First-principles data

Compound; Symmetry; System; Method; Remark; ω_max(Γ) [cm-1]; experiment
Ba2Cu2Cd2S5; C2/m; +2% uniaxial strain along [001], other dimensions held; GGA-PBEsol; without LO-TO splitting; 294; -
Heusler Co2MnGa; Fm-3m; +2% biaxial strain in the (111) plane; HSE06 hybrid DFT; "doubtful; without LO-TO splitting"; 252; Co2MnGa (Fm-3m): highest zone-centre phonon = 260 cm⁻¹ (film, room-temperature infrared reflectance and transmittance)